Formula & Symmetry & System & Functional & Remark & Result & experiment \\
\hline
La₂GaAlO₆ & I4/m & - & SevenNet-l3i5 (machine-learned potential) & - & frequency of the lowest Γ-point optical mode (negative values denote imaginary frequencies) -87.94 cm⁻¹ & - \\
Zn3SiGe2Cl18 & - & sheet & PBE & - & mean distance to the closest neighbouring atom 2.325 angstrom; vertical height h between the lowest and highest atoms 2.741 angstrom; unit-cell edge length a 10.68 angstrom; mean separation ⟨d⟩ between germanium and its 6 closest neighbors 2.336 angstrom; mean separation ⟨d⟩ between silicon and its 6 closest neighbors 2.240 angstrom & - \\
Ti₃F₆Br₂Cl₄ & C2/m & - & r²SCAN+D3(BJ)-ATM & - & formation energy -2.7 eV/atom & - \\
YScInN3 & I4mm & - & r²SCAN & doubtful & CBM effective mass 0.34 m_0 & - \\
Li₂AgPd(110) & Fm-3m & d_slab = 8.4 Å & vdW-DF-cx & doubtful & D(E) averaged from about 0.2 eV below to about 0.2 eV above EF 0.207 states/eV per atom & - \\
beta-SiC & - & B dopant on a C site, on 1 of 16 sublattice sites & PBEsol & - & unit-cell edge length a 4.379 angstrom; average bond length at the dopant site (4 nearest neighbors) 1.941 angstrom; per-atom volume change ΔV/V0 1.392 % & - \\
Sc2YAlN4 & Pmmm & - & PET-OMAD-S (machine-learned potential) & - & mean atomic volume 11 A^3/atom & - \\
Al₂InGa₃Sb₆(010) & Cm & d_slab = 13.1 Å & LDA & - & electron affinity 4.2 eV & - \\
ordered InTe₀.₅Se₀.₅ & Cm & - & PBE+D3(BJ) & - & unit-cell edge length a 21.60 angstrom; unit-cell edge length b 4.169 angstrom; cell parameter along the c axis 8.834 angstrom; density 5.659 g cm⁻³; mean distance to the closest neighbouring atom 2.721 angstrom; ∠(a, c) of the conventional cell 105.2 ° & - \\
MgZnF4 & I41md & - & r²SCAN+D4 & - & calculated VBM–CBM gap 5.5 eV & - \\
TiTa & Cmmm & (010) surface, 4.6 Å film & PBEsol & doubtful: it includes the strain energy of another functional's geometry & surface energy 2.2 J m⁻² & - \\
WTaS₃Se & P3m1 & neutral interstitial Cu atom, pure-element reservoirs, 36-atom supercell & rVV10 & - & energy of formation 1.5 eV & - \\
PbO & P4/nmm & - & PBE & - & calculated lowest direct band-gap energy E_dir 2.081 eV & smallest direct gap 2.84 eV (300 K, optical absorption) \\
KAgSb2S4 & C2 & - & HSE06 & doubtful: it includes the strain energy of another functional's geometry & mixing energy relative to KSbS₂ and AgSbS₂ in the C2/c structure 26.61 meV atom⁻¹ & - \\
ordered Sn₀.₇₅Ge₀.₂₅O & P2₁ & - & rev-vdW-DF2 & - & formation energy -1.3 eV/atom & - \\
zincblende Si₀.₅Ge₀.₅(110) & - & 9.8 Å film with H-terminated surfaces & LDA & - & surface energy γ relative to the bulk crystal and gas-phase H₂ 0.061 J m⁻² & - \\